First-principles data

Crystal & Symmetry & System & Theory & Remark & Result & measured \\
\hline
Cu2Ga2HfSnO8 & Imm2, #44 & - & WC & doubtful: it includes the strain energy of another functional's geometry & heat of formation -1.63 eV atom⁻¹ & - \\
ordered Mg0.25Zn0.75O & Pmc21, #26 & ordered Pmc21 structure with 33% unlike-atom pairs & HSEsol & doubtful: it includes the strain energy of another functional's geometry & configurational energy (Pmn21 ordering taken as zero) -1.000 meV/atom & - \\
TiNbAl2 & P3m1, #156 & - & PET-MAD-S 1.6 (machine-learned potential) & without LO-TO splitting & highest-frequency Γ mode without LO–TO splitting 375 cm-1 & - \\
CuGaSn2O6 & R3, #146 & - & PBEsol & doubtful: it includes the strain energy of another functional's geometry & heat of formation -1.45 eV atom⁻¹ & - \\
GdFe4Al8 & I4/mmm, #139 & - & r2SCAN & - & electronic density of states near the Fermi level (within about 0.4 eV) 0.488 states/eV per atom; spin polarisation of the electronic states near the Fermi level -38.70 %; maximum local spin moment 6.969 Bohr magnetons & - \\
Y3GaO6 & Cmc21, #36 & -0.5% uniaxial strain parallel to [001] & PBEsol & - & length of lattice vector a 8.803 Å; lattice parameter b 11.04 Å; cell length c 5.353 Å; D_calc 5.520 g/cm3; average nearest-neighbor distance 2.027 Å; smallest first-neighbour distance of gallium 1.835 Å & Y3GaO6 (Cmc21): a = 8.843, b = 11.098, c = 5.398 Å (powder, 295 K, X-ray diffraction, on the paper's own axes) \\
Li2MnFeO4 & P2, #3 & +1.5% uniaxial deformation along [010], cell otherwise fixed & PBEsol & - & net magnetic moment μ 0.00 Bohr magnetons per atom & - \\
NaCu2 & Fd-3m, #227 & in the NaPt2 lattice & PET-OMat-S (machine-learned potential) & - & polycrystalline P-wave velocity 3.415 km s⁻¹; isotropic aggregate V_S 1.997 km s⁻¹; Debye temperature Θ_D from the average sound velocity 250.9 K & - \\
CdMnTe2 & Pmmm & +2.4% shear strain between [010] and [100] & PBEsol & - & net magnetic moment μ 0.00 Bohr magnetons per atom & - \\
TaWCo6 & P-6m2, #187 & under biaxial strain of -3.6% in the (11-20) plane & RPBE & - & calculated bandgap 0.00 eV & - \\
SrPbSn2O6 & P4/mmm, #123 & - & MACE-MPA-0 (machine-learned potential) & without LO-TO splitting & highest-frequency Γ mode without LO–TO splitting 705 cm-1 & - \\
La4B2N5 & C2/m, #12 & - & PBEsol & - & electronic density of states near the Fermi level (within about 0.4 eV) 0.142 states/eV per atom & - \\
rhombohedral KIO3 & R3m & started as R3 & PBEsol+D3(BJ) & - & heat of formation -1.06 eV atom⁻¹ & KIO3 (P1): formation enthalpy = -508.4 kJ/mol, or -1.054 eV/atom (298 K) \\
GdRe4Si6 & I-42m, #121 & - & PBE+U & - & cell volume per atom 17.4 Å^3/atom & - \\
Sc7Cl10 & C2/m, #12 & under biaxial strain of -0.5% in the (001) plane & SevenNet-l3i5 (machine-learned potential) & - & cell volume per atom 26.2 Å^3/atom & unstrained Sc7Cl10 (C2/m): volume = 23.71 Å³/atom (diffraction) \\
In6Se7 & P21/m, #11 & +1% uniaxial strain parallel to [100] & PBE & - & length of lattice vector a 9.715 Å; lattice parameter b 4.135 Å; cell length c 18.00 Å; D_calc 5.809 g/cm3; average nearest-neighbor distance 2.757 Å; smallest first-neighbour distance of indium 2.684 Å & In6Se7 (P21/m): a = 9.433, b = 4.068 Å (300 K, powder X-ray diffraction, on the paper's own axes) \\
ordered Bi2Se0.5Te2.5 & - & free-standing 2D crystal, uniaxial strain ε_yy = +2.4%, y in-plane and ⊥ shortest lattice vector & PBE & - & ionization potential 5.35 eV & - \\
ordered In0.8Al0.2Sb & Imm2, #44 & pressure: 1 GPa & PBEsol & - & cell volume per atom 32.8 Å^3/atom & - \\
ordered W0.5Mo0.5O3 & Cmm2, #35 & +0.5% uniaxial strain parallel to [010] & PBE & - & length of lattice vector a 10.80 Å; lattice parameter b 10.88 Å; cell length c 3.929 Å; D_calc 5.404 g/cm3; average nearest-neighbor distance 1.785 Å; smallest first-neighbour distance of molybdenum 1.739 Å & - \\
LiPd2Zn & Fm-3m, #225 & in the LiPd2Sn lattice & PW91 & - & electronic density of states near the Fermi level (within about 0.2 eV) 0.206 states/eV per atom; mean Fermi velocity ⟨v_F⟩ 9.454 10⁵ m/s & - \\
LiTl2InF6 & Fm-3m, #225 & -1% uniaxial strain parallel to [001] & PBE & - & cell volume per atom 15.8 Å^3/atom & - \\
Pb2CdSSe2 & Immm, #71 & - & PBEsol & - & heat of formation -0.51 eV atom⁻¹ & - \\
ordered Cd0.5Zn0.5S & P3m1, #156 & under biaxial strain of -1.5% in the (0001) plane & PBE & - & strain-induced change in total energy 3.498 meV/atom; average in-plane normal stress (+ tensile, − compressive) -1.648 GPa & - \\
KYMn2O6 & P-6m2, #187 & - & PBE & - & length of lattice vector a 5.338 Å; cell length c 4.843 Å; D_calc 4.639 g/cm3; average nearest-neighbor distance 2.058 Å & - \\